DFT results

compound & space group & case & experiment & method & remark & result \\
\hline
CuCl2 & #58 & -1% (010) biaxial strain & unstrained CuCl2 (monoclinic, C2/m): density 3.4 g/cm³ (298 K) & rev-vdW-DF2 & - & lattice constant a 3.785 Å; lattice constant b 10.90 Å; lattice constant c 3.250 Å; density 3.328 g/cm³; mean distance to the nearest neighbour 2.262 Å; shortest distance from Cu to its first shell of neighbours 2.262 Å \\
WC & #63 & uniaxial [100] strain of -1.2% & unstrained WC (α, hexagonal, P-6m2): density 15.7 g/cm³ (293 K) & PBEsol & - & lattice constant a 2.988 Å; lattice constant b 9.824 Å; lattice constant c 2.983 Å; density 14.86 g/cm³; mean distance to the nearest neighbour 2.118 Å; shortest distance from C to its first shell of neighbours 2.118 Å \\
In4AsN3 & P-43m & - & - & PBEsol & - & lattice constant a 5.262 Å; density 6.569 g/cm³; mean distance to the nearest neighbour 2.251 Å \\
NbWSSe3 & #156 & +0.5% (0001) biaxial strain & - & PBE+D3(BJ) & - & lattice constant a 3.327 Å; lattice constant c 12.50 Å; density 7.561 g/cm³; mean distance to the nearest neighbour 2.525 Å; shortest distance from Se to its first shell of neighbours 2.554 Å; longest distance from Se to its first shell of neighbours 2.577 Å \\
SnGe2Si3N8 & #5 & -2.4% (001) biaxial strain & - & r2SCAN & - & lattice constant a 9.251 Å; lattice constant b 6.625 Å; lattice constant c 6.589 Å; density 5.143 g/cm³; mean distance to the nearest neighbour 1.751 Å; shortest distance from Sn to its first shell of neighbours 1.957 Å \\
TiTaAl4 & #38 & +2% (010) biaxial strain & - & PBE & - & lattice constant a 4.082 Å; lattice constant b 3.872 Å; lattice constant c 12.49 Å; density 5.663 g/cm³; mean distance to the nearest neighbour 2.744 Å; shortest distance from Ta to its first shell of neighbours 2.751 Å \\
ordered In0.5Ga0.5Sb & #156 & at p = 6 GPa & - & PBEsol & - & lattice constant a 4.294 Å; lattice constant c 7.137 Å; density 6.237 g/cm³; mean distance to the nearest neighbour 2.609 Å; shortest distance from Sb to its first shell of neighbours 2.571 Å; longest distance from Sb to its first shell of neighbours 2.725 Å \\
ScInN2 & C2/m & -1.2% uniaxial strain along [001] & - & PBE & - & lattice constant a 10.85 Å; lattice constant b 3.282 Å; lattice constant c 5.572 Å; density 6.371 g/cm³; mean distance to the nearest neighbour 2.273 Å; shortest distance from Sc to its first shell of neighbours 2.255 Å \\
SnGe2SiO8 & #44 & at p = 8 GPa & - & r2SCAN & - & lattice constant a 6.166 Å; lattice constant b 6.276 Å; lattice constant c 5.800 Å; density 6.215 g/cm³; mean distance to the nearest neighbour 1.826 Å; shortest distance from Si to its first shell of neighbours 1.771 Å \\
Co2AgPd & P-6m2 & -0.8% uniaxial strain along [1-100] & - & PBE & - & lattice constant a 2.686 Å; lattice constant c 26.57 Å; density 9.905 g/cm³; mean distance to the nearest neighbour 2.654 Å; shortest distance from Pd to its first shell of neighbours 2.626 Å; longest distance from Pd to its first shell of neighbours 2.710 Å \\
SiO2 & #198 & - & a = 7.12 Å (high-cristobalite, high-temperature form); SiO2 (amorphous, fused quartz): density 2200 kg/m³, or 2.2 g/cm³ (298 K) & PBE & - & lattice constant a 7.236 Å; density 2.107 g/cm³; mean distance to the nearest neighbour 1.620 Å; shortest distance from Si to another atom 1.615 Å \\
CsCdF2I & #47 & -0.5% (001) biaxial strain & - & PBE & - & lattice constant a 4.073 Å; lattice constant b 4.410 Å; lattice constant c 15.36 Å; density 4.939 g/cm³; mean distance to the nearest neighbour 2.656 Å; shortest distance from F to its first shell of neighbours 2.268 Å \\
cubic SrVO3 & - & - & a = 3.841 Å (perovskite, powder diffraction) & PBE & - & lattice constant a 3.872 Å; density 5.336 g/cm³; mean distance to the nearest neighbour 2.096 Å; shortest distance from O to its first shell of neighbours 1.936 Å; longest distance from O to its first shell of neighbours 1.936 Å \\
In2GaAlSb4 & #160 & +3% (0001) biaxial strain & - & PBEsol & - & lattice constant a 4.615 Å; lattice constant c 43.09 Å; density 5.099 g/cm³; mean distance to the nearest neighbour 2.729 Å; shortest distance from In to its first shell of neighbours 2.823 Å; longest distance from In to its first shell of neighbours 2.831 Å \\
Pb4SSeTe2 & #160 & +3% (0001) biaxial strain & - & LDA & - & lattice constant a 4.483 Å; lattice constant c 41.10 Å; density 8.322 g/cm³; mean distance to the nearest neighbour 3.077 Å; shortest distance from Se to its first shell of neighbours 3.051 Å; longest distance from Se to its first shell of neighbours 3.069 Å \\
TaNb3C2N2 & #25 & +1% (001) biaxial strain & - & r2SCAN & - & lattice constant a 2.891 Å; lattice constant b 6.078 Å; lattice constant c 5.160 Å; density 9.371 g/cm³; mean distance to the nearest neighbour 2.249 Å; shortest distance from Nb to its first shell of neighbours 2.239 Å \\
Cu2OSe & #115 & +1.6% (001) biaxial strain & - & PBE & - & lattice constant a 3.304 Å; lattice constant c 5.810 Å; density 5.812 g/cm³; mean distance to the nearest neighbour 2.113 Å; shortest distance from Cu to its first shell of neighbours 2.014 Å; longest distance from Cu to its first shell of neighbours 2.014 Å \\
CoNiGeSi & #4 & - & - & PBE & - & lattice constant a 4.562 Å; lattice constant b 4.585 Å; lattice constant c 4.581 Å; density 7.569 g/cm³; mean distance to the nearest neighbour 2.352 Å; β of the conventional cell 90.94 ° \\
ordered Ge0.2Si0.8 & #8 & - & - & PBE & - & lattice constant a 12.96 Å; lattice constant b 3.911 Å; lattice constant c 9.573 Å; density 2.909 g/cm³; mean distance to the nearest neighbour 2.379 Å; β of the conventional cell 119.5 ° \\
ordered Ta0.125Nb0.875N & #42 & uniaxial [001] strain of -2% & - & PBEsol & - & lattice constant a 5.906 Å; lattice constant b 11.46 Å; lattice constant c 9.956 Å; density 9.299 g/cm³; mean distance to the nearest neighbour 2.197 Å; shortest distance from Nb to its first shell of neighbours 2.194 Å \\
KZn2BO3Cl2 & #155 & +1.6% (0001) biaxial strain & unstrained KZn2BO3Cl2 (R32): a = 4.962, c = 26.386 Å (293 K, X-ray diffraction) & PBEsol & - & lattice constant a 5.034 Å; lattice constant c 25.24 Å; density 2.695 g/cm³; mean distance to the nearest neighbour 1.903 Å; shortest distance from O to its first shell of neighbours 1.383 Å; longest distance from O to its first shell of neighbours 1.383 Å \\
In2NAs & #160 & -0.8% (0001) biaxial strain & - & PBE & - & lattice constant a 3.906 Å; lattice constant c 39.96 Å; density 6.010 g/cm³; mean distance to the nearest neighbour 2.345 Å; shortest distance from As to its first shell of neighbours 2.565 Å; longest distance from As to its first shell of neighbours 2.700 Å \\
PtNi3Ge4 & #6 & - & - & PBEsol & - & lattice constant a 5.422 Å; lattice constant b 3.503 Å; lattice constant c 5.861 Å; density 9.869 g/cm³; mean distance to the nearest neighbour 2.365 Å; β of the conventional cell 90.18 ° \\
ordered Sn0.5Si0.5O2 & #20 & -1% (001) biaxial strain & - & PBEsol & - & lattice constant a 7.115 Å; lattice constant b 7.140 Å; lattice constant c 7.496 Å; density 3.677 g/cm³; mean distance to the nearest neighbour 1.694 Å; shortest distance from O to its first shell of neighbours 1.644 Å \\
Ti8Al4CN3 & #164 & - & - & r2SCAN & - & lattice constant a 3.001 Å; lattice constant c 27.26 Å; density 4.256 g/cm³; mean distance to the nearest neighbour 2.271 Å \\
ScCdInO4 & #160 & +0.8% (0001) biaxial strain & - & PBEsol & - & lattice constant a 3.483 Å; lattice constant c 27.67 Å; density 5.762 g/cm³; mean distance to the nearest neighbour 2.115 Å; shortest distance from In to its first shell of neighbours 2.237 Å; longest distance from In to its first shell of neighbours 2.253 Å \\
YSc2Ga2N5 & #160 & - & - & r2SCAN & - & lattice constant a 3.185 Å; lattice constant c 38.48 Å; density 5.720 g/cm³; mean distance to the nearest neighbour 2.222 Å \\
YLuV2O8 & #119 & +1% (001) biaxial strain & - & PBE & - & lattice constant a 7.170 Å; lattice constant c 6.233 Å; density 5.117 g/cm³; mean distance to the nearest neighbour 1.817 Å; shortest distance from O to its first shell of neighbours 1.717 Å; longest distance from O to its first shell of neighbours 1.721 Å \\
kesterite-type Cu2ZnSnSe4 & - & +2% (001) biaxial strain & unstrained Cu2ZnSnSe4 (tetragonal, I-4): a = 5.694 Å, density 5.68 g/cm³ & PBE & - & lattice constant a 5.885 Å; lattice constant c 11.25 Å; density 5.344 g/cm³; mean distance to the nearest neighbour 2.482 Å; shortest distance from Zn to its first shell of neighbours 2.510 Å; longest distance from Zn to its first shell of neighbours 2.510 Å \\
MoCrNi2 & #123 & +2.4% (001) biaxial strain & - & PBE & doubtful & lattice constant a 2.612 Å; lattice constant c 7.316 Å; density 8.827 g/cm³; mean distance to the nearest neighbour 2.534 Å; shortest distance from Mo to its first shell of neighbours 2.612 Å; longest distance from Mo to its first shell of neighbours 2.694 Å \\
Ti2NbVN4 & #12 & - & - & r2SCAN & - & lattice constant a 10.03 Å; lattice constant b 3.006 Å; lattice constant c 5.208 Å; density 6.352 g/cm³; mean distance to the nearest neighbour 2.071 Å; β of the conventional cell 100.0 ° \\
La2NiAlO6 & R-3 & - & - & PBE & - & lattice constant a 5.474 Å; lattice constant c 13.18 Å; density 6.693 g/cm³; mean distance to the nearest neighbour 2.029 Å \\